Simulation summary

Ti4Al in I4/mmm was studied in r²SCAN, where its enthalpy of formation equals -0.15 eV atom⁻¹.
Fe3Co in No. 10 was studied in PBEsol, where its theoretical density equals 8.444 g/cm3, its average nearest-neighbor distance ⟨d_NN⟩ equals 2.431 Å, its lattice parameter a equals 2.440 Å, its cell length b equals 3.980 Å, its unit-cell edge length c equals 4.659 Å and its angle β between the conventional lattice vectors a and c equals 100.1 °.
Within PBEsol, TaCo3 in No. 59 is found to have a magnetic moment of 0.39 μB per atom.
CaIn2Bi2 in P63/mmc was studied in MACE-MPA-0 (machine-learned potential), where its C44 equals 15.31 GPa, its Hill-averaged Poisson ratio equals 0.306, its longitudinal acoustic velocity (polycrystalline average) equals 2.742 km s⁻¹, its aggregate shear-wave velocity V_S equals 1.451 km s⁻¹ and its θ_D from the mean sound velocity equals 147.0 K.
Within r2SCAN+D3(BJ), InAlCl6 in C2 (+1% uniaxial strain along [100]) is found to have a median energy of optical excitations of 10.08 eV, an E_strained − E_unstrained of 0.265 meV per atom and a σ (uniaxial, tension positive) of 0.480 GPa.
Within MS1, Zr2Ta2NbCo in No. 12 is found to have a calculated band gap E_g of 0.00 eV.
Measurements on Cs2UO2Br4 (P21/c) find a volume of 33.64 Å³/atom (diffraction). Within r²SCAN, cesium uranyl bromide in No. 12 is found to have a volume of 33.6 Å3/atom.
Ca4As2HBr in No. 166 was studied in PBEsol+D3, where its calculated band gap E_g equals 1.42 eV.
Lu2Co2O3Se2 in I4/mmm was studied in r²SCAN (remark: not the ground state), where its average DOS within approximately ±0.2 eV of the Fermi level equals 0.193 states/eV per atom, its near-E_F spin polarization equals -75.99 % and its highest spin magnetic moment among all atomic sites equals 2.498 μ_B.
Mg2PbCl6 in No. 162 was studied in mTASK (remark: doubtful), where its average electron effective mass equals 0.94 m₀.
Within PBEsol, Li2CdGe in No. 225 is found to have an enthalpy of formation of -0.27 eV atom⁻¹.
BaRu2SiP in No. 107 ([001] axis strained uniaxially by -2%) was studied in r²SCAN, where its lattice parameter a equals 4.171 Å, its unit-cell edge length c equals 11.44 Å, its theoretical density equals 6.648 g/cm3, its average nearest-neighbor distance ⟨d_NN⟩ equals 2.547 Å, its shortest center-to-vertex distance in the Ru coordination polyhedron equals 2.312 Å and its d_max from Ru to its first coordination shell equals 2.346 Å.